First-principles data

In4Al4As5Sb3 in Cm, Si atom occupying an Al lattice site (site 1 of 4), 12.5% Si doping | LAK | calculated maximum bandgap in the neighbourhood of the Fermi energy 0.313 eV | calculated E_gap (HOMO-LUMO) 0.000 eV
Bi12SnO20 in I23 | DSH | calculated maximum bandgap in the neighbourhood of the Fermi energy 4.108 eV | calculated E_gap (HOMO-LUMO) 4.108 eV; vs experiment: band gap = 2.86 eV (powder, 295 K, diffuse reflectance)
2H-SiC in P63mc | DFT (PBEsol) | calculated maximum bandgap in the neighbourhood of the Fermi energy 2.116 eV | calculated E_gap (HOMO-LUMO) 2.116 eV; vs experiment: band gap = 3.2 eV (2H)
AgC4N3 in Ima2, B atom occupying a N lattice site (site 2 of 2), 16.7% B doping | optB86b-vdW | calculated maximum bandgap in the neighbourhood of the Fermi energy 1.853 eV | calculated E_gap (HOMO-LUMO) 1.114 eV
GaAl5P2As4 in P3m1, neutral Ga antisite on the Al site (site 4 of 5), supercell size: 48 atoms | r²SCANh | calculated maximum bandgap in the neighbourhood of the Fermi energy 2.148 eV | calculated E_gap (HOMO-LUMO) 2.148 eV
ordered Ga0.5Al0.5Sb in I-42d | evGW@r²SCAN | calculated maximum bandgap in the neighbourhood of the Fermi energy 1.234 eV | calculated E_gap (HOMO-LUMO) 1.234 eV
CaSn2O3 in Pnma, N atom occupying an O lattice site (site 2 of 2), 8.33% N doping | HSE06+D3(BJ) | calculated maximum bandgap in the neighbourhood of the Fermi energy 0.951 eV | calculated E_gap (HOMO-LUMO) 0.750 eV | net magnetic moment of the simulation cell (spin only) 1 μ_B | highest spin moment of any atom 0.464 μ_B
CdZn5S5Se in Cm, neutral Se-on-S antisite (site 4 of 5), 36-atom cell | HSE06 hybrid DFT | calculated maximum bandgap in the neighbourhood of the Fermi energy 2.523 eV | calculated E_gap (HOMO-LUMO) 2.523 eV
BSe, Si atom occupying a B lattice site in a sheet, 1 out of 32 | HSE03 | calculated maximum bandgap in the neighbourhood of the Fermi energy 2.876 eV | net magnetic moment of the simulation cell (spin only) 1 μ_B | highest spin moment of any atom 0.057 μ_B
Cs3MnF7 in P4/mbm, K atom occupying a Cs lattice site (10-fold site), 1 out of 12 | PBE0 | calculated maximum bandgap in the neighbourhood of the Fermi energy 5.020 eV | calculated E_gap (HOMO-LUMO) 5.020 eV | net magnetic moment of the simulation cell (spin only) 12 μ_B | highest spin moment of any atom 2.657 μ_B
stannite Cu2HgSiTe4 in I-42m, Zn atom occupying a Hg lattice site, 1 out of 5 | PBE0 | calculated maximum bandgap in the neighbourhood of the Fermi energy 1.663 eV | calculated E_gap (HOMO-LUMO) 1.663 eV
GeSi2N4 in P2_1/m | HSE06 hybrid DFT | calculated maximum bandgap in the neighbourhood of the Fermi energy 5.318 eV | calculated E_gap (HOMO-LUMO) 5.318 eV
scheelite-type CaSeO4, neutral Se vacancy, supercell size: 24 atoms | r2SCAN meta-GGA | calculated maximum bandgap in the neighbourhood of the Fermi energy 1.124 eV | calculated E_gap (HOMO-LUMO) 0.895 eV
ZnGaAlS4 in I-4, Cu atom occupying a Zn lattice site, 1 out of 5 | r²SCAN+D4 | calculated maximum bandgap in the neighbourhood of the Fermi energy 2.850 eV | calculated E_gap (HOMO-LUMO) 0.189 eV
ThPdPb in F-43m | B3PW91 | calculated maximum bandgap in the neighbourhood of the Fermi energy 0.903 eV | calculated E_gap (HOMO-LUMO) 0.903 eV
Sn2PtSe6 in P-31m, P atom occupying a Se lattice site, 1 out of 18 | B3LYP (remark: doubtful) | calculated maximum bandgap in the neighbourhood of the Fermi energy 0.982 eV